Calculated properties

DFT (LDA) run on NaTlI2 [#140] finished: cell volume per atom = 32.3 A^3/atom
DFT (r2SCAN) run on MgCd(CO3)2 [P-1] finished: cell volume per atom = 10.4 A^3/atom [experiment: MgCd(CO3)2 (R-3): volume = 10.30 Å³/atom (diffraction)]
optB86b-vdW run on (NO2)H4F5 [C2] finished: cell volume per atom = 11.0 A^3/atom
r2SCAN+rVV10 run on Rb2PtI6 [#225] finished: cell volume per atom = 39.0 A^3/atom [experiment: volume = 39.20 Å³/atom (diffraction)]
DFT (r2SCAN) run on YbMgGe [#62] finished: cell volume per atom = 22.3 A^3/atom
DFT (r2SCAN) run on Y2ScB2N3 [#65] finished: cell volume per atom = 11.7 A^3/atom
DFT (r2SCAN) run on ScMgZr2 [#123] finished: cell volume per atom = 23.0 A^3/atom
r2SCAN+rVV10 run on CsCaICl2 [#63] finished: cell volume per atom = 34.5 A^3/atom
r2SCAN+rVV10 run on SiTeSe [#24] finished: cell volume per atom = 29.5 A^3/atom
DFT (r2SCAN) run on CeB2 [#191] finished: cell volume per atom = 12.3 A^3/atom
DFT (r2SCAN) run on Pb4SeBr6 [#8] finished: cell volume per atom = 31.9 A^3/atom
r2SCAN+rVV10 run on NaPb2SbS4 [#5] finished: cell volume per atom = 24.7 A^3/atom
DFT (r2SCAN) run on TiGeO4 [P21212] finished: cell volume per atom = 9.7 A^3/atom
DFT (r2SCAN) run on YPt2Ga2 [I4/mmm] finished: cell volume per atom = 18.6 A^3/atom
DFT (r2SCAN) run on ZrHgH2 [#166] finished: cell volume per atom = 12.7 A^3/atom
r2SCAN+rVV10 run on CaB2O4 [#60] finished: cell volume per atom = 10.8 A^3/atom [experiment: volume = 10.98 Å³/atom (diffraction)]